DFT results

compound; symmetry; system; method; remark; result; observed
Ta3WCo8; P3m1; neutral Ta vacancy (next to 12 Co and 4 Ta), 36-atom cell; PBEsol+DMFT; -; "largest paramagnetic-state d-shell local moment at long times 0.333 μ_B; max. d-shell μ_inst 1.494 μ_B"; -
SrMg9Y2; C2/m; Pb substituting for Mg (site 2 of 3), 1 in 27; optPBE-vdW; -; mean density of states in a window of roughly ±0.4 eV centred on E_F 0.797 states/eV per atom; -
NiCo; P-6m2, hexagonal; (11-20) surface, t_film = 3.7 Å; DFT-PBEsol; -; "mean density of states in a window of roughly ±0.2 eV centred on E_F 1.666 states/eV per atom; spin polarisation in the vicinity of the Fermi level -79.53 %; maximum spin magnetic moment on a single atom 1.988 μ_B"; -
Al4AgCuNi6; I4/mmm, tetragonal; -; PET-OMat-S (machine-learned potential); -; "Hill-averaged shear modulus G_H 41.98 GPa; Young's modulus (Voigt–Reuss–Hill average) 115.3 GPa; maximum zone-centre vibrational frequency of the computational cell 362.2 cm-1; E_mix (ref. Ni3CuAl2 and Ni3AgAl2, both P4/mmm) 21.26 meV per atom; isotropic Poisson ratio (VRH) 0.374; polycrystalline longitudinal sound velocity 5.404 km/s"; -
BaS3; Aea2, orthorhombic; (010) surface, t_film = 8.6 Å; DFT-HSE06; -; calculated minimum direct band gap 2.619 eV; BaS3 (P-421m): optical gap 2.6 eV (give or take 0.1, at room temperature, from a Tauc plot of transmittance, on a polycrystalline film)
SiN2; Pa-3, cubic; (001) surface, t_film = 6.7 Å; DFT-r2SCAN; -; specific surface energy 2.53 J m⁻²; -
TiMnF6; Fm-3m, cubic; (001) surface, t_film = 4.0 Å; DFT-HSE06; -; calculated bandgap energy 4.28 eV; -
LiBC; P63/mmc; (11-20) surface, 4.1 Å film; DFT-r2SCAN; -; "mean NN distance 1.685 angstrom; vertical distance between the film's topmost and bottommost nuclei 3.646 angstrom; minimum interatomic distance 1.405 angstrom"; -
KNbO3; Amm2; Ir substituting for Nb, 1 in 6; DFT-HSE06; doubtful: it includes the strain energy of another functional's geometry; energy of substitution 8.43 eV; -
IrTiSi; Pnma, orthorhombic; -; DFT-HSE06; -; calculated bandgap energy 0.00 eV; -
Sn4ZrS2Se8; P1, triclinic; neutral selenium monovacancy (V_Se) (site 2 of 8), 30-atom cell, chemical potentials of the pure elements; HSE06+D3(BJ); doubtful: it includes the strain energy of another functional's geometry; energy of formation 1.41 eV; -
RuTiO3; P2_1/m, monoclinic; cadmium substituting for titanium (Cd_Ti), 1 out of 8; DFT-r2SCAN; -; "lattice parameter a 5.501 angstrom; cell length b 3.091 angstrom; c lattice constant 7.078 angstrom; volume change per atom -0.287 %"; -
AgSr8; I4/mmm, tetragonal; (100) surface, t_film = 13.7 Å; DFT-PBEsol; -; work function 2.60 eV; -
Cu3CaSe3; R-3, rhombohedral; scandium substituting for calcium (Sc_Ca), 1 out of 4; PET-OMat-S (machine-learned potential); -; energy of substitution -0.09 eV; -
GaZn2AgS4; I-42m, tetragonal; -; DFT-PBEsol; -; calculated bandgap energy 1.45 eV; -
Sc3NiAl5; P-62m; (10-10) surface, 5.8 Å film; DFT-PBEsol; -; work function 3.71 eV; -